First-principles data

[GFN1-xTB (tight binding)] Al2 In3 P4 Sb1 (R3m): atomic volume = 24.5 Å3/atom
[N12] Al1 As4 B1 In2 (Amm2), +0.75% biaxial strain in the (001) plane: atomic volume = 22.7 Å3/atom
[r²SCAN] As1 Ge4 Sb3 Sr2 (Cm): atomic volume = 27.5 Å3/atom
[PET-OMat-S (machine-learned potential)] In1 K1 Te2 (I4̄m2): atomic volume = 38.0 Å3/atom; vs measured: In1 K1 Te2 (I4/mcm): volume 33.53 Å³/atom (diffraction)
[PET-OMat-S (machine-learned potential)] Al1 Ga1 Lu3 N5 (I4mm): atomic volume = 12.1 Å3/atom
[HSEsol] Ge4Sn2S4TeSe (Cm): atomic volume = 22.8 Å3/atom
[GGA-PBEsol] Au3 Cu5 (Cmmm), -1.2% biaxial strain in the (001) plane: atomic volume = 13.5 Å3/atom
[optB88-vdW] Al2 Pd1 (Fm3̄m), +3.6% biaxial strain in the (001) plane: atomic volume = 18.6 Å3/atom